Computed values

| Compound | Space group | Case | Method | Remark | Result | measured |
|---|---|---|---|---|---|---|
| ZnHgCd₂S₄ | P1, No. 1 | neutral Zn-site vacancy, 32-atom supercell | HSE | - | calculated largest Eg near the Fermi energy 1.820 eV; calculated energy gap between occupied and unoccupied states 0.000 eV | - |
| SnMg₃SrN₄ | Cm, No. 8 | neutral N-site vacancy (site 3 of 4), 27-atom supercell | MS0 | - | calculated largest Eg near the Fermi energy 1.174 eV; calculated energy gap between occupied and unoccupied states 0.000 eV | - |
| copper molybdate-III | - | Se replacing Cu, sublattice concentration 1/4 | HSE | not the ground state; doubtful | calculated largest Eg near the Fermi energy 0.781 eV | - |
| Cd₄SSe₂Te | I4̄2m, No. 121 | I replacing Se, sublattice concentration 1/8 | HSE | - | calculated largest Eg near the Fermi energy 1.427 eV; calculated energy gap between occupied and unoccupied states 0.000 eV | - |
| Rb2CoNi2S4 | Fmmm | - | r2SCANh | - | calculated largest Eg near the Fermi energy 1.547 eV; calculated energy gap between occupied and unoccupied states 1.547 eV; maximum spin magnetic moment on a single atom 1.098 μB | - |
| beta-yttrium disilicate | - | - | MS1 | - | calculated largest Eg near the Fermi energy 5.506 eV; calculated energy gap between occupied and unoccupied states 5.506 eV | - |
| potassium hexabromotellurate | P2₁/c, No. 14 | - | HSE | - | calculated largest Eg near the Fermi energy 3.065 eV; calculated energy gap between occupied and unoccupied states 3.065 eV | optical gap 2.17 eV (optical) |
| zinc-blende InP | F-43m | Mo substituting for In, 1 in 16 | HSE | - | calculated largest Eg near the Fermi energy 0.632 eV; calculated energy gap between occupied and unoccupied states 0.342 eV | undoped InP (cubic (-43m), F-43m): band gap 1.35 eV |
| TiMg₄SiO₈ | C2/m, No. 12 | Al replacing Si, sublattice concentration 1/4 | GGA-PBEsol | - | calculated largest Eg near the Fermi energy 2.696 eV; calculated energy gap between occupied and unoccupied states 0.000 eV | - |
| CdTlRbSe₂ | C2/m, No. 12 | P replacing Se (3-fold site), sublattice concentration 1/12 | HSE | - | calculated largest Eg near the Fermi energy 1.012 eV; calculated energy gap between occupied and unoccupied states 0.915 eV; M_tot per cell 1 μB; maximum spin magnetic moment on a single atom 0.386 μB | - |
| TlAuBr₄ | C2/m, No. 12 | Ga replacing Tl, 20% Ga-doped | MN15-L | - | calculated largest Eg near the Fermi energy 0.915 eV; calculated energy gap between occupied and unoccupied states 0.915 eV | - |
| RuTlF6 | R-3 | Ir substituting for Ru, 1 in 4 | HSE | doubtful | calculated largest Eg near the Fermi energy 1.792 eV | - |
| silica | P6₃22, No. 182 | Au replacing Si, sublattice concentration 1/12 | evGW@r2SCAN | doubtful | calculated largest Eg near the Fermi energy 4.167 eV | undoped SiO2 (amorphous): band gap 8.9 eV (approximate) |
| TlPS₃ | Immm, No. 71 | neutral S-on-P antisite, 40-atom supercell | HSE | - | calculated largest Eg near the Fermi energy 1.344 eV; calculated energy gap between occupied and unoccupied states 1.072 eV; M_tot per cell 1 μB; maximum spin magnetic moment on a single atom 0.195 μB | - |
| Ba₄SSe₃ | R3̄m, No. 166 | neutral Ba-site vacancy (next to 3 S and 3 Se), 32-atom supercell | LDA | doubtful: the moment doesn't fit the electron count, so bands are partly filled on this k-mesh | calculated largest Eg near the Fermi energy 2.361 eV; calculated energy gap between occupied and unoccupied states 0.000 eV | - |
| beta-CuCNS | R3m, No. 160 | - | WC | - | calculated largest Eg near the Fermi energy 2.500 eV; calculated energy gap between occupied and unoccupied states 2.500 eV | optical gap 3.6 eV (β, p-type, absorption edge at 345 nm, diffuse reflectance) |
| dicalcium aluminate | Ima2, No. 46 | Na replacing Al (4-fold site), sublattice concentration 1/8 | AM05 | doubtful: the moment doesn't fit the electron count, so bands are partly filled on this k-mesh | calculated largest Eg near the Fermi energy 3.897 eV; calculated energy gap between occupied and unoccupied states 0.000 eV | - |
| ZnCd₂MgSe₄ | P3m1, No. 156 | Br replacing Se (next to 3 Mg and 1 Zn), sublattice concentration 1/16 | r2SCAN+D3(BJ) | - | calculated largest Eg near the Fermi energy 1.267 eV; calculated energy gap between occupied and unoccupied states 0.000 eV | - |
| mcbirneyite (copper(II) orthovanadate) | - | Si replacing vanadium, sublattice concentration 1/4 | HSE | doubtful | calculated largest Eg near the Fermi energy 1.821 eV | undoped Cu3V2O8 (P-1): band gap 2.18 eV (powder, diffuse reflectance) |
| Al₇InAs₇Sb | Cm, No. 8 | P replacing As (site 1 of 7), sublattice concentration 1/21 | GGA-PBEsol | - | calculated largest Eg near the Fermi energy 1.063 eV; calculated energy gap between occupied and unoccupied states 1.063 eV | - |
| Cs₂As₃ | Fmmm, No. 69 | neutral interstitial Cs, 30-atom supercell | HSE | - | calculated largest Eg near the Fermi energy 0.769 eV; calculated energy gap between occupied and unoccupied states 0.000 eV | - |
| Ga₃Cu₃SiSe₈ | P4̄, No. 81 | Ag replacing Cu (site 2 of 2), sublattice concentration 1/6 | HSE | - | calculated largest Eg near the Fermi energy 1.978 eV; calculated energy gap between occupied and unoccupied states 1.978 eV | - |
| CdAg₂GeS₄ | Pna2₁, No. 33 | Au replacing Cd, sublattice concentration 1/4 | SOGGA | - | calculated largest Eg near the Fermi energy 0.766 eV; calculated energy gap between occupied and unoccupied states 0.000 eV | undoped CdAg2GeS4 (orthorhombic, Pna2_1, Pna21): band gap 2.32 eV |
| CoCaNaH₆ | F4̄3m, No. 216 | - | SCAN0 | - | calculated largest Eg near the Fermi energy 5.806 eV; calculated energy gap between occupied and unoccupied states 5.806 eV | - |